Calculations on LaNaTe₂ (P3̄m1) with PET-OMat-S (machine-learned potential) yield a lowest optical phonon at the zone centre (negative if imaginary) of 76.35 cm⁻¹, a mean lattice thermal conductivity at 300 K of 1.189 W/(m K), a lattice thermal conductivity across the c axis at 300 K of 1.505 W/(m K), a lattice thermal conductivity along the c axis at 300 K of 0.555 W/(m K) and a mean lattice thermal conductivity at 300 K with a single isotope of each element of 1.193 W/(m K).

Calculations on ordered Sn₀.₅Ge₀.₅Pb₃ (P3m1) with DFT-r2SCAN yield a density of states within about 0.2 eV of the Fermi level of 0.241 states/eV per atom.

Calculations on NbPd2 (Immm) (at 4 GPa) with DFT-PBEsol yield a lowest optical phonon at the zone centre (negative if imaginary) of 141.7 cm⁻¹.

Calculations on sodium bismuth disulfide (R3m) with DFT-HSE06 yield a formation energy of -0.73 eV/atom.

Calculations on GeMgTe₂ (P6₃mc) with r²SCAN+rVV10 yield a computed smallest direct gap of 1.756 eV.

Calculations on Sr2Zn2GeSn (P-6m2) with HISS yield a density of states within about 0.2 eV of the Fermi level of 0.161 states/eV per atom.

Calculations on GaInSe₄Zn (I4̄) with DFT-HSE06 yield a volume of 25.9 Å³/atom.

With HSE12, we obtain for C₂GaSeTi₄ (P6̄m2) a volume of 13.3 Å³/atom.

Calculations on ordered RbCl₀.₅Br₀.₅ (P4/mmm) with DFT-r2SCAN yield a lowest optical phonon at the zone centre (negative if imaginary) of 33.80 cm⁻¹.

With r²SCAN+D3(BJ)-ATM, we obtain for SrLa2ZnO5 (I4/mcm) a hole mass (harmonic mean over directions) of 1.068 m_e and a highest zone-centre vibration of the computed cell of 651.2 cm⁻¹.

With DFT-r2SCAN, we obtain for Al₂BaIrRh (I4̄m2) (remark: doubtful) a Drude plasma energy (along c) of 2.251 eV and a resistivity times mean free path, ρλ (along c) of 44.80 10⁻¹⁶ Ω m².

With rVV10, we obtain for Cl₆Li₂Ti (R3̄) a computed smallest direct gap of 1.966 eV.

Calculations on CNaP (Cc) with DFT-r2SCAN yield a density of 1.604 g/cm³, a mean distance to the nearest neighbour of 1.905 Å, a lattice constant a of 7.479 Å, a lattice constant b of 4.199 Å, a lattice constant c of 8.823 Å and a β of the conventional cell of 99.59 °.

As measured, KZnSb (P63/mmc) has a volume of 31.24 Å³/atom (diffraction). With PET-OMAD-S (machine-learned potential), we obtain for KZnSb (P4/nmm) a volume of 27.9 Å³/atom.

Calculations on Ge₂In₃RhZr₃ (P6̄2m) with PET-MAD-S 1.6 (machine-learned potential) yield a volume of 19.5 Å³/atom.

Calculations on CIN (R3m) (at 1 GPa) with HSE06+D3 yield a computed band gap of 5.57 eV.